Crystal; Symmetry; Case; Method; Result; experiment
NaSrTa2O6; Cmmm; -; MACE-MPA-0 (machine-learned potential); "shear modulus (Hill average) 82.67 GPa; Young's modulus (Hill average) 211.6 GPa; Poisson's ratio (Hill average) 0.280; longitudinal speed of sound in a polycrystal 6.102 km/s; transverse speed of sound in a polycrystal 3.374 km/s; elastic Debye temperature 476.0 K"; -
tetragonal HfZrGe2O8; I-4, #82; -; SevenNet-0+D3(BJ) (machine-learned potential); "shear modulus (Hill average) 83.04 GPa; Young's modulus (Hill average) 221.4 GPa; elastic constant C11 378.7 GPa; elastic constant C12 171.5 GPa; elastic constant C13 143.3 GPa; elastic constant C33 324.0 GPa"; -
cubic CdO (cadmium oxide); Fm-3m, #225; -; DFT-LDA; "shear modulus (Hill average) 51.39 GPa; Young's modulus (Hill average) 139.7 GPa; elastic constant C11 241.0 GPa; elastic constant C12 126.8 GPa; elastic constant C44 47.90 GPa; Poisson's ratio (Hill average) 0.359"; -
trigonal HfZr2CN2; P-3m1, #164; -; PET-OMat-S (machine-learned potential); "shear modulus (Hill average) 148.3 GPa; Young's modulus (Hill average) 365.9 GPa; elastic constant C11 426.9 GPa; elastic constant C12 128.4 GPa; elastic constant C13 138.9 GPa; elastic constant C33 393.5 GPa"; -
tetragonal Pb3SnSe4; P4/mmm, #123; -; GFN1-xTB (tight binding); "shear modulus (Hill average) 48.31 GPa; Young's modulus (Hill average) 124.5 GPa; elastic constant C11 167.7 GPa; elastic constant C12 134.2 GPa; elastic constant C13 -2.67 GPa; elastic constant C33 290.3 GPa"; -
rock-salt lanthanum nitride; -; -; PET-MAD-S 1.6 (machine-learned potential); "shear modulus (Hill average) 76.35 GPa; Young's modulus (Hill average) 193.0 GPa; elastic constant C11 252.9 GPa; elastic constant C12 77.70 GPa; elastic constant C44 69.64 GPa; Poisson's ratio (Hill average) 0.264"; -
cubic Co4N (tetracobalt nitride); Pm-3m, #221; -; SevenNet-l3i5 (machine-learned potential); "shear modulus (Hill average) 46.46 GPa; Young's modulus (Hill average) 129.6 GPa; elastic constant C11 268.6 GPa; elastic constant C12 171.7 GPa; elastic constant C44 45.20 GPa; Poisson's ratio (Hill average) 0.394"; -
orthorhombic CoNiSn2; Pnnm, #58; -; MACE-MPA-0 (machine-learned potential); "shear modulus (Hill average) 41.81 GPa; Young's modulus (Hill average) 111.9 GPa"; -
trigonal Ge3S2Se; P-3m1, #164; -; r²SCAN; "shear modulus (Hill average) 51.28 GPa; Young's modulus (Hill average) 122.2 GPa; elastic constant C11 130.1 GPa; elastic constant C12 26.64 GPa; elastic constant C13 41.74 GPa; elastic constant C33 114.0 GPa"; -
trigonal RuRh2Co3; P3m1, #156; -; MACE-MPA-0 (machine-learned potential); "shear modulus (Hill average) 116.9 GPa; Young's modulus (Hill average) 301.4 GPa; elastic constant C11 440.5 GPa; elastic constant C12 172.0 GPa; elastic constant C13 133.8 GPa; elastic constant C33 396.1 GPa"; -
hexagonal Th2AlAu3; P-6m2, #187; -; MACE-MPA-0 (machine-learned potential); "shear modulus (Hill average) 34.23 GPa; Young's modulus (Hill average) 92.23 GPa; elastic constant C11 184.0 GPa; elastic constant C12 107.1 GPa; elastic constant C13 75.75 GPa; elastic constant C33 97.32 GPa"; -
cubic barium zirconate; Pm-3m, #221; started as Amm2; GGA-PBE; "shear modulus (Hill average) 91.30 GPa; Young's modulus (Hill average) 227.3 GPa; elastic constant C11 287.9 GPa; elastic constant C12 78.83 GPa; elastic constant C44 83.43 GPa"; shear modulus = 103 GPa (cubic perovskite), Young's modulus = 243 GPa
InGaScAs3; I4mm; -; MACE-MPA-0 (machine-learned potential); "shear modulus (Hill average) 30.96 GPa; Young's modulus (Hill average) 78.36 GPa; elastic constant C11 117.1 GPa; elastic constant C12 60.15 GPa; elastic constant C13 19.69 GPa; elastic constant C33 86.70 GPa"; -
B2 TiZn; Pm-3m; -; MACE-MPA-0 (machine-learned potential); "shear modulus (Hill average) 53.95 GPa; Young's modulus (Hill average) 138.6 GPa; elastic constant C11 131.6 GPa; elastic constant C12 95.08 GPa; elastic constant C44 107.1 GPa; Poisson's ratio (Hill average) 0.285"; -
rhombohedral Hf4NbC5; R-3m, #166; -; SevenNet-0 (machine-learned potential); "shear modulus (Hill average) 146.8 GPa; Young's modulus (Hill average) 371.1 GPa; elastic constant C11 445.6 GPa; elastic constant C12 152.7 GPa; elastic constant C13 187.4 GPa; elastic constant C33 414.7 GPa"; -
2H-Si0.5Ge0.5; -; -; PET-MAD-S 1.6 (machine-learned potential); "shear modulus (Hill average) 49.00 GPa; Young's modulus (Hill average) 122.1 GPa; energy relative to the Cm structure 24.93 meV/atom; Poisson's ratio (Hill average) 0.246; Vickers hardness (empirical estimate) 7.400 GPa; longitudinal speed of sound in a polycrystal 6.104 km/s"; -
CdI2-type hafnium disulfide; -; -; optB88-vdW; "shear modulus (Hill average) 27.25 GPa; Young's modulus (Hill average) 66.90 GPa; elastic constant C11 147.6 GPa; elastic constant C12 28.42 GPa; elastic constant C13 10.74 GPa"; -
trigonal RuCoNiGe6; P3m1, #156; -; SevenNet-0 (machine-learned potential); "shear modulus (Hill average) 6.69 GPa; Young's modulus (Hill average) 19.68 GPa; elastic constant C11 123.5 GPa; elastic constant C12 101.3 GPa; elastic constant C13 102.2 GPa; elastic constant C33 153.7 GPa"; -
LaScAl2O6; R3; -; MACE-MPA-0+D3(BJ) (machine-learned potential); "shear modulus (Hill average) 108.2 GPa; Young's modulus (Hill average) 271.8 GPa; elastic constant C11 371.4 GPa; elastic constant C12 135.8 GPa; elastic constant C13 90.92 GPa; elastic constant C33 305.4 GPa"; -
rhombohedral ZrNb3WC5; R3m, #160; -; PET-MAD-S 1.6 (machine-learned potential); "shear modulus (Hill average) 158.4 GPa; Young's modulus (Hill average) 399.9 GPa; elastic constant C11 486.0 GPa; elastic constant C12 176.2 GPa; elastic constant C13 189.7 GPa; elastic constant C33 439.1 GPa"; -
orthorhombic GaIn2AsSb2; Imm2, #44; -; PET-OMAD-S+D3(BJ) (machine-learned potential); "shear modulus (Hill average) 21.79 GPa; Young's modulus (Hill average) 57.30 GPa; Poisson's ratio (Hill average) 0.315; Vickers hardness (empirical estimate) 3.290 GPa; longitudinal speed of sound in a polycrystal 3.712 km/s; transverse speed of sound in a polycrystal 1.930 km/s"; -
tetragonal SiZrCN; P4/mmm, #123; -; PET-OMAD-S (machine-learned potential); "shear modulus (Hill average) 138.0 GPa; Young's modulus (Hill average) 333.7 GPa; elastic constant C11 566.4 GPa; elastic constant C12 68.02 GPa; elastic constant C13 65.13 GPa; elastic constant C33 281.7 GPa"; -
rhombohedral GaBN2; R3m, #160; -; PET-OMat-S (machine-learned potential); "shear modulus (Hill average) 121.2 GPa; Young's modulus (Hill average) 308.7 GPa; elastic constant C11 343.8 GPa; elastic constant C12 177.9 GPa; elastic constant C13 100.9 GPa; elastic constant C33 622.1 GPa"; -
ZrZn; Pm-3m; -; PET-OMat-S (machine-learned potential); "shear modulus (Hill average) 38.39 GPa; Young's modulus (Hill average) 102.6 GPa; elastic constant C11 126.8 GPa; elastic constant C12 93.19 GPa; elastic constant C44 66.03 GPa; Poisson's ratio (Hill average) 0.336"; -